DFT results

SevenNet-0 (machine-learned potential) gives ordered Cd0.5Zn0.5O (Cm, no. 8) a cell volume per atom of 14.6 Å³/atom.
rev-vdW-DF2 predicts that Ge3Sn2C3 (P3m1, no. 156) (+1.2% uniaxial strain parallel to [0001]) has a cell volume per atom of 16.6 Å³/atom.
MACE-MPA-0 (machine-learned potential) gives ordered Al0.5Ga0.5N (P3m1, no. 156) a cell volume per atom of 11.2 Å³/atom.
GGA-PBE predicts that TiCd2GeO6 (R3, no. 146) ((0001) plane strained biaxially by -1%) has a cell volume per atom of 11.9 Å³/atom.
GGA-PBE gives ZrHfN (Cmmm, no. 65) ((100) plane strained biaxially by -0.8%) a cell volume per atom of 15.8 Å³/atom.
CHGNet 0.3.0 (machine-learned potential) gives B2 AlRu (Pm-3m, no. 221) ((111) plane strained biaxially by -1%) a cell volume per atom of 13.4 Å³/atom. When unstrained AlRu (Pm-3m) is measured, the volume is 13.39 Å³/atom (diffraction).
SevenNet-0 (machine-learned potential) gives TiZrHf2O8 (Pmm2, no. 25) (external pressure of 5 GPa) a cell volume per atom of 10.7 Å³/atom.
GGA-PBE predicts that Mg3ZnO4 (R-3m) (at 6 GPa) has a cell volume per atom of 9.6 Å³/atom.
GGA-PBE predicts that Rb (Im-3m) has a cell volume per atom of 91.2 Å³/atom. When Rb (Im-3m) is measured, the volume is 88.56 Å³/atom (90 K, diffraction).
rev-vdW-DF2 predicts that Bi3SbTe6 (Pm, no. 6) (+1.2% uniaxial strain parallel to [100]) has a cell volume per atom of 34.5 Å³/atom.
PBE+U predicts that Ni4CoNa3O8 (C2/m, no. 12) has a cell volume per atom of 9.9 Å³/atom.
GGA-PBEsol gives half-Heusler SnPtMn (F-43m, no. 216) a cell volume per atom of 19.1 Å³/atom. In the lab, SnPtMn (F-43m) shows a volume of 20.47 Å³/atom (diffraction).
PET-MAD-S 1.6+D3(BJ) (machine-learned potential) predicts that zincblende AlSb ((111) plane strained biaxially by +2%) has a cell volume per atom of 29.9 Å³/atom. Experiment gives unstrained AlSb (F-43m) a volume of 28.86 Å³/atom (diffraction).
GGA-PBEsol predicts that Cu2ZnSnS4 (I-4) has a cell volume per atom of 19.5 Å³/atom. When Cu2ZnSnS4 (I-4) is measured, the volume is 20.02 Å³/atom (293 K, diffraction).
GGA-PBE gives Ag6AsPO8 (P23) (at 16 GPa) a cell volume per atom of 12.8 Å³/atom.
MACE-MPA-0 (machine-learned potential) predicts that ordered Ta5Ge2.5Si0.5 (Fmm2, no. 42) ((001) plane strained biaxially by +1.2%) has a cell volume per atom of 16.6 Å³/atom.
PET-OMAD-S (machine-learned potential) predicts that KHgI3 (Pm-3m) has a cell volume per atom of 40.9 Å³/atom. In the lab, KHgI3 (Pna21) shows a volume of 46.80 Å³/atom (diffraction).
GGA-PBE predicts that Ga2SiO5 (Pnma) has a cell volume per atom of 11.7 Å³/atom.
SCAN predicts that Hf2SrBaO6 (P4/mmm, no. 123) has a cell volume per atom of 14.0 Å³/atom.
r²SCAN+rVV10 predicts that Al2TaTi (Pmmm, no. 47) (external pressure of 3 GPa) has a cell volume per atom of 15.9 Å³/atom.
AM05 predicts that TaNbRu5Rh (Pmm2) has a cell volume per atom of 14.2 Å³/atom.
GGA-PBE predicts that Ni6Si2Ge (P-6, no. 174) (external pressure of 10 GPa) has a cell volume per atom of 10.9 Å³/atom.
PET-OMat-S (machine-learned potential) gives PbLaLiP2 (Pmmm, no. 47) ((001) plane strained biaxially by -1.5%) a cell volume per atom of 21.8 Å³/atom.
r²SCAN gives LiIn (Pm-3m) a cell volume per atom of 19.1 Å³/atom. Measurements on LiIn (Fd-3m) find a volume of 19.53 Å³/atom (diffraction).